1. Cu1 Li5 O4 (space group C2/m, #12): evGW@r2SCAN theoretical band gap 4.6 eV
2. MgV2O6 (space group C2/m): GGA-PBEsol theoretical band gap 2.5 eV
3. Mo4STe7 (space group P3m1), -3% uniaxial strain along [0001], other dimensions held: rVV10 theoretical band gap 0.0 eV
4. C2 P1 Sb1 Ti4 (space group P-6m2, #187): r²SCAN theoretical band gap 0.0 eV
5. MnP-type WP, uniaxial strain ε = +1% along [100]: HSEsol theoretical band gap 0.0 eV; vs experiment: unstrained WP (Pnma): band gap 0 eV (a metal, no gap)
6. Os1 P1 Sb1 (space group Pmn21, #31): HSE theoretical band gap 0.9 eV
7. wurtzite ZnO, biaxially strained by -2.25% in the (10-10) plane, cell otherwise fixed: HSE theoretical band gap 2.6 eV; vs experiment: unstrained ZnO (wurtzite, P63mc): band gap 3.37 eV
8. GeC (space group P-6m2): MS-PBEl theoretical band gap 0.0 eV
9. AlPS4 (space group I-4), +1.5% biaxial strain in the (001) plane, other dimensions held: HSE theoretical band gap 3.6 eV
10. Ga5 N1 P4 (space group Imm2, #44): r2SCAN+rVV10 theoretical band gap 0.6 eV
11. Co3 Ni1 Si8 (space group Pm-3m, #221), +4.5% equibiaxial strain in (110): HISS theoretical band gap 0.0 eV
12. C1 Sn1 (space group P42/mnm, #136): r²SCAN theoretical band gap 1.2 eV
13. Fe1 La2 O6 Zn1 (space group R-3, #148), external pressure of 5 GPa: GGA-PBEsol theoretical band gap 0.0 eV
14. Cd2 Mg1 O4 Zn1 (space group R3m, #160), sheared by +5.4% between the [0001] and [11-20] axes: GGA-PBEsol (remark: doubtful: the gap is so narrow that the bands may be crossed or inverted) theoretical band gap 0.1 eV
15. O6 S1 Sr1 Zr1 (space group P312, #149), sheared by +3.6% between the [11-20] and [0001] axes: HSE theoretical band gap 3.9 eV
16. Al1 Ga1 Li2 O4 (space group I-4, #82): r2SCAN0 theoretical band gap 7.1 eV
17. Cd3 S6 Se2 Zn5 (space group P3m1, #156): HSE theoretical band gap 1.8 eV
18. Nb1 Ti1 (space group I4/mmm, #139): rev-vdW-DF2 theoretical band gap 0.0 eV
19. CaCu5Si (space group P4/mmm): HSE theoretical band gap 0.0 eV
20. Mo1 S1 Se3 Ti1 (space group P3m1, #156): LDA (VWN) theoretical band gap 0.0 eV
21. Ba4SrAu2S7O (space group Cm): HSE theoretical band gap 1.1 eV
22. As1 Cd1 Ge1 Sb1 (space group Cc, #9): HSE theoretical band gap 0.3 eV
23. Al3VO4Cl4 (space group Fmm2): HSE06+D3(BJ) theoretical band gap 3.3 eV
24. Cl1 H2 Hg1 N1 (space group Pmma, #51), uniaxial strain ε = +1% along [010]: rVV10 theoretical band gap 2.3 eV